Formula; Symmetry; System; Functional; Remark; Result; observed
TiW; Cmmm, no. 65; -; GGA-PBE; -; "near-Fermi-level density of states (DOS, window half-width ≈ 0.2 eV) 1.409 states/eV per atom; mean carrier speed at the Fermi energy 3.986 10⁵ m/s"; -
FeB; Cmcm; -; DFT-LDA; -; "near-Fermi-level density of states (DOS, window half-width ≈ 0.2 eV) 0.861 states/eV per atom; mean carrier speed at the Fermi energy 2.325 10⁵ m/s; spin polarization around the Fermi energy -58.48 %; maximum local spin moment 1.103 Bohr magnetons"; FeB (Pnma): ordered moment = 1.1 μB (for Fe, 4 K, magnetisation)
PtS₂Se₂Sn; Pm, no. 6; -; r²SCAN+D3(BJ); -; volume 22.2 Å3/atom; -
calcium metatantalate; P4₂/mnm, no. 136; +2.4% biaxial strain in the (100) plane, other dimensions held; GGA-PBE; -; "average nearest-neighbour interatomic distance 2.060 Å; shortest bond length from Ta to its first coordination sphere 2.022 Å; longest Ta bond length in the first coordination shell 2.050 Å"; -
As₂CCa₂Y₂; P6̄m2, no. 187; +4.5% shear strain between [0001] and [1-100]; GGA-PBEsol; -; "average nearest-neighbour interatomic distance 2.638 Å; shortest bond length from Ca to its first coordination sphere 2.529 Å; longest Ca bond length in the first coordination shell 2.530 Å"; -
Al3V2As3; R32; no spin; MS2; -; near-Fermi-level density of states (DOS, window half-width ≈ 0.2 eV) 0.974 states/eV per atom; -
ordered Ge₂.₅Sn₀.₅N₄; Pm, no. 6; -; GGA-PBEsol; -; computed direct band gap 1.476 eV; -
In₃O₆Sc; R3, no. 146; -2% biaxial strain in the (0001) plane; PET-MAD-S 1.6 (machine-learned potential); -; "ΔE vs. the undeformed cell 11.05 meV atom⁻¹; mean in-plane stress (negative in compression) -7.125 GPa"; -
ordered CuIn₀.₅Ga₀.₅Te₂; I4̄, no. 82; -; GGA-PBE; -; computed band gap E_g 0.27 eV; CuIn0.5Ga0.5Te2 (alloy, I-42d): band gap = 1.27 eV (film, optical absorption)
AgInPt₆; P4/mmm, no. 123; -2% biaxial strain in the (110) plane; GGA-PBEsol; -; "near-Fermi-level density of states (DOS, window half-width ≈ 0.2 eV) 0.841 states/eV per atom; ΔE vs. the undeformed cell 10.59 meV atom⁻¹; mean in-plane stress (negative in compression) -5.191 GPa"; -
hexagonal molybdenum phosphide; -; -; PET-MAD-S 1.6 (machine-learned potential); -; volume 14.4 Å3/atom; volume = 14.35 Å³/atom (diffraction)
HfMgN₂; I4̄2d, no. 122; -; GGA-PBE; -; "lowest optical phonon frequency at Γ (imaginary shown as negative) 157.7 cm-1; direction-averaged optical dielectric constant 5.691; mean long-wavelength refractive index 2.386; optical anisotropy Δn (n_e − n_o) 0.100"; -
argutite (germanium dioxide); -; +3% biaxial strain in the (001) plane; PET-OMAD-S (machine-learned potential); -; volume 9.8 Å3/atom; unstrained GeO2 (P42/mnm): volume = 9.26 Å³/atom (diffraction)
Rb2PbGeO4; C2; -; SevenNet-0+D3(BJ) (machine-learned potential); -; volume 21.1 Å3/atom; -
Co₃Ge₂SiTi₃; P6̄, no. 174; +2% biaxial strain in the (0001) plane; GGA-PBEsol; -; volume 13.3 Å3/atom; -
CsMo₂O₆; Fd3̄m, no. 227; -; optB86b-vdW; -; magnetization M 0.10 μB per atom; -
C₃NbTa₂; P6̄m2, no. 187; on the lattice of Ta2NbN3; GGA-PBE; -; near-Fermi-level density of states (DOS, window half-width ≈ 0.2 eV) 0.746 states/eV per atom; -
4H-Ge; P63/mmc; +3% biaxial strain in the (10-10) plane; GFN1-xTB (tight binding); without LO-TO splitting; maximum zone-center phonon frequency (no LO-TO splitting) 223 cm-1; unstrained Ge (Fd-3m): highest zone-centre phonon = 301 cm⁻¹ (Raman spectroscopy)
In3Ga3Al2N8; P3m1; -; DFT-LDA; doubtful: it includes the strain energy of another functional's geometry; heat of formation -0.86 eV per atom; -
vacancy-ordered double perovskite Rb2TeCl6; Fm-3m; -1.2% biaxial strain in the (001) plane; AM05; doubtful; hole effective mass (harmonic mean over directions) 2.040 m₀; -
Co₄ScTi; F4̄3m, no. 216; -; SevenNet-0 (machine-learned potential); -; volume 12.8 Å3/atom; -
GeIrRuSi; P2₁, no. 4; -; PET-OMat-S (machine-learned potential); without LO-TO splitting; maximum zone-center phonon frequency (no LO-TO splitting) 419 cm-1; -
Cs2PtH3F3; Fmm2; -; GGA-PBEsol; -; computed band gap E_g 2.51 eV; -
Mo2S3Se; P3m1; -3% uniaxial strain along [0001], other dimensions held; PBE+D3(BJ); -; "average nearest-neighbour interatomic distance 2.417 Å; shortest bond length from Mo to its first coordination sphere 2.392 Å; longest Mo bond length in the first coordination shell 2.514 Å"; -
GaMgO₄Sc; R3m, no. 160; +3% biaxial strain in the (0001) plane, other dimensions held; WC; -; computed direct band gap 3.000 eV; -
AlB₃N₄; Pmm2, no. 25; at 8 GPa; PBE+D3(BJ); doubtful; hole effective mass (harmonic mean over directions) 1.163 m₀; -
FGeH₆P; -; isolated sheet; DFT-LDA; doubtful; ionisation energy 7.21 eV; -
K2NiF4; I4/mmm; +3.38% shear strain between [100] and [001]; GGA-PBEsol; -; "average nearest-neighbour interatomic distance 2.170 Å; shortest bond length from Ni to its first coordination sphere 1.988 Å; longest Ni bond length in the first coordination shell 1.992 Å"; -
4H-zinc sulfide; -; -2.25% biaxial strain in the (0001) plane; PBE+D3(BJ); -; volume 19.2 Å3/atom; unstrained ZnS (4-layer polytype, P63mc): volume = 19.81 Å³/atom (diffraction)
HfS₄V; P4̄m2, no. 115; -; PET-OMat-S (machine-learned potential); without LO-TO splitting; maximum zone-center phonon frequency (no LO-TO splitting) 380 cm-1; -
MoS2; -; sheet; HSE06@PBE; -; computed direct band gap 2.178 eV; -
Y2Sc2InN5; P1; P1 order with 63% unlike pairs; GGA-PBEsol; -; heat of formation -1.51 eV per atom; -